Simulation summary

| Crystal | Symmetry | Case | Theory | Remark | Result | experiment |
|---|---|---|---|---|---|---|
| monoclinic MoWS₂Se₂ | Cm, No. 8 | applied [010]–[001] shear of +2.4% | GFN1-xTB (tight binding) | doubtful: it relaxed to a cell whose proportions differ from the given one's by over 8% | E_strain 2.241 meV atom⁻¹; shear stress 1.671 GPa | - |
| rhombohedral SnMg₂GeO₆ | R3, No. 146 | - | GGA-PBEsol | - | hole eff. mass (directional harmonic avg.) 2.048 m0 | - |
| tetragonal Cd₄CoDy₂Sr₃ | P4/mmm, No. 123 | - | GGA-PBE | - | enthalpy of formation -0.12 eV per atom | - |
| zinc-blende gallium bismide | F4̄3m, No. 216 | biaxial ε∥ = -3%, (110) plane | revPBE | without LO-TO splitting | highest phonon wavenumber at q = 0 (without LO–TO splitting) 179 1/cm | - |
| orthorhombic Al₂In₅PAs₆ | Imm2, No. 44 | - | PET-OMat-S+D3(BJ) (machine-learned potential) | - | lowest ω_opt(Γ) (< 0 if imaginary) 36.63 1/cm | - |
| cubic zirconium(III) nitride | - | - | r²SCAN | - | C44 124.3 GPa; Voigt-Reuss-Hill Poisson ratio ν_VRH 0.253; longitudinal sound speed in the polycrystalline material 8.086 km s⁻¹; polycrystalline transverse sound velocity 4.652 km s⁻¹; Debye temperature from elastic constants 670.5 K | C44 138 GPa (rock salt), Poisson's ratio 0.25, Debye temperature 515 K (calorimetric, heat capacity) |
| hexagonal Ga₂Zn₄O₇ | P6₃/mmc, No. 194 | under uniaxial strain of +1.5% in the [112̄0] direction | MACE-MPA-0 (machine-learned potential) | - | volume 11.8 Å^3/atom | - |
| cubic CaTiO3 | Pm-3m | -1% biaxial strain in the (001) plane | HSEsol | - | calculated minimum direct band gap 3.827 eV | unstrained CaTiO3 (orthorhombic perovskite, Pnma): smallest direct gap 3.5 eV (Gamma-Gamma, approximate) |
| orthorhombic NiTiGe₂ | Pmn2₁, No. 31 | - | r²SCAN | - | cell parameter a 3.859 angstrom; unit-cell edge length b 5.921 angstrom; lattice parameter c 5.159 angstrom; ρ_calc 7.094 g/cm^3; mean NN distance 2.439 angstrom; distance from nickel to the closest atom in its first coordination shell 2.396 angstrom | - |
| monoclinic AlB₃N₃P | Cm, No. 8 | under uniaxial strain of -1.5% in the [001] direction | PET-OMat-S (machine-learned potential) | - | volume 8.6 Å^3/atom | - |
| rhombohedral GaInS₃ | R3c, No. 161 | - | revPBE+D3(BJ) | doubtful: it includes the strain energy of another functional's geometry | enthalpy of formation -0.73 eV per atom | - |
| cubic In₃Lu | Pm3̄m, No. 221 | - | MACE-MPA-0 (machine-learned potential) | - | bulk modulus B0 55 GPa | - |
| rock-salt LiCl | Fm-3m | - | r2SCAN+D4 | - | volume 16.2 Å^3/atom | volume 17.00 Å³/atom (diffraction) |
| tetragonal BNT | P4mm, No. 99 | biaxial ε∥ = +1%, (001) plane | DFT-LDA | doubtful | hole eff. mass (directional harmonic avg.) 1.556 m0 | - |
| tetragonal SnSiS | P4/nmm, No. 129 | - | GGA-PBE | - | bulk modulus B0 37 GPa | - |
| W2Se3Te | - | sheet, +1.6% biaxial strain in its plane | DFT-LDA | doubtful | ionisation energy 4.92 eV | - |
| trigonal Sn₂CuAg | P3̄m1, No. 164 | - | PET-OMat-S (machine-learned potential) | without LO-TO splitting | highest phonon wavenumber at q = 0 (without LO–TO splitting) 182 1/cm | - |
| tetragonal Cd₃S₂Se | I4/mmm, No. 139 | - | GGA-PBEsol | doubtful | mean density of states in a window of roughly ±0.2 eV centred on EF 0.095 states/eV per atom | - |
| trigonal TaScS₂ | P3̄m1, No. 164 | biaxial ε∥ = +1.5%, (112̄0) plane | GGA-PBE | - | volume 16.6 Å^3/atom | - |
| orthorhombic HfZrSr₂O₆ | Pmm2, No. 25 | - | GGA-PBEsol | - | volume 14.0 Å^3/atom | - |
| trigonal ZnCu₂SiO₄ | P3̄m1, No. 164 | - | rigid-ion Morse (force field) | - | volume 10.8 Å^3/atom | - |
| rhombohedral ordered Hf₀.₂Ti₀.₈N | R3̄m, No. 166 | - | r2SCAN+SOC | doubtful: it includes the strain energy of another functional's geometry | enthalpy of formation -1.91 eV per atom | - |
| tetragonal Ta₂SrBaO₆ | P4/mmm, No. 123 | - | GGA-PBE | - | enthalpy of formation -2.89 eV per atom | - |
| monoclinic ordered Si₀.₅Ge₀.₅ | Cm, No. 8 | biaxial ε∥ = -1%, (010) plane | Tersoff (force field) | - | E_strain 2.541 meV atom⁻¹; direction-averaged in-plane stress σip (positive for tension) -1.954 GPa | - |